[r2SCAN] Rb3TcO4 (I-42m), -1% uniaxial deformation along [100]: energy relative to the unstrained cell = 0.344 meV/atom, uniaxial stress, positive in tension = -0.499 GPa
[PET-MAD-S 1.6 (machine-learned potential)] LaCuO3 (R-3c), +2% uniaxial strain along [11-20], other dimensions held: energy relative to the unstrained cell = 3.429 meV/atom, uniaxial stress, positive in tension = 4.869 GPa
[GW (G0W0 from r2SCAN)] P4Ta2O11 (P-1): calculated band gap = 4.38 eV
[PBEsol] TlTe2 (C2/m) (remark: doubtful): lattice constant a = 8.168 Å
[r2SCAN] IrPd2NiSi4 (Pm): density of states within about 0.4 eV of the Fermi level = 0.231 states/eV per atom
[r2SCAN] NiWS4 (P2/c): density = 6.183 g/cm³, mean distance to the nearest neighbour = 2.298 Å, lattice constant a = 5.153 Å, lattice constant b = 6.644 Å, lattice constant c = 5.819 Å, β of the conventional cell = 91.33 °
[PET-OMat-S (machine-learned potential)] Lu4ScGa5 (P4/mmm): formation energy = -0.54 eV per atom
[PBEsol] PbZnSe2 (Pmc2_1): calculated smallest direct gap = 1.671 eV
[r2SCAN] In2Ge2O7 (C2/m), under an applied pressure of 9 GPa: lattice constant a = 6.625 Å, lattice constant b = 8.545 Å, lattice constant c = 4.871 Å, density = 5.977 g/cm³, mean distance to the nearest neighbour = 1.797 Å, mean distance from the In site to its 6 nearest neighbours = 2.142 Å; vs experiment: In2Ge2O7 (C2/m): a = 6.647, b = 8.773, c = 4.918 Å (300 K, X-ray diffraction, on the paper's own axes)
[PBEsol] Mg3ZnGa2P2N8 (P1): electron effective mass = 0.31 electron masses
[PBEsol] Y2Pt (Pnma), (100) biaxial strain, ε = -2%: density of states within about 0.4 eV of the Fermi level = 0.931 states/eV per atom, energy relative to the unstrained cell = 7.653 meV/atom, mean in-plane stress, positive in tension = -2.405 GPa
[mBEEF] PbSn2CdTe4 (Pmm2): calculated band gap = 0.00 eV
[PET-OMat-S (machine-learned potential)] FeCu2 (Fmmm) (remark: not the ground state): volume = 11.9 Å³ per atom
[LAK] CdRuNi2C (P4/mmm): calculated band gap = 0.00 eV
[HSEsol] Hg2CdTe3 (I4/mmm): calculated band gap = 0.00 eV
[PBEsol] Mn6NiBi2 (P-62m) (remark: not the ground state): lowest optical phonon at the zone centre (negative if imaginary) = 63.18 cm⁻¹
[rev-vdW-DF2] beta-V2O5 (P2_1/m): hole mass (harmonic mean over directions) = 2.525 m_e
[HSE06] Co2BiAsS2 (P21), on the lattice of Ir2BiAsS2: mean distance to the nearest neighbour = 2.395 Å, mean distance from the Co site to its 6 nearest neighbours = 2.494 Å
[SG4] Cu2Al2SeTe3 (C2): electron effective mass = 0.12 electron masses
[rev-vdW-DF2] CB4Cl6O (R3m) (remark: doubtful): hole mass (harmonic mean over directions) = 5.583 m_e
[GLLB-SC] wurtzite CdTe (P6_3mc), (10-10) biaxial strain, ε = +1.6%: calculated band gap = 1.19 eV; vs experiment: CdTe (wurtzite, P63mc): band gap 1.53 eV (nanostructure, micro-photoluminescence)
[MS-PBEl] CsTiI3 (P6_3/mmc), (10-10) biaxial strain, ε = +1%: magnetic moment = 0.40 μB per atom
[PET-OMAD-S (machine-learned potential)] Sc5Ge3 (P63/mcm), +3% biaxial strain in the (0001) plane: energy relative to the unstrained cell = 22.23 meV/atom, mean in-plane stress, positive in tension = 5.707 GPa
[PET-OMAD-S (machine-learned potential)] RbAgC2 (P4_2/mmc), using the CsAgC2 cell parameters: elastic constant C44 = 1.46 GPa, Poisson's ratio (Hill average) = 0.302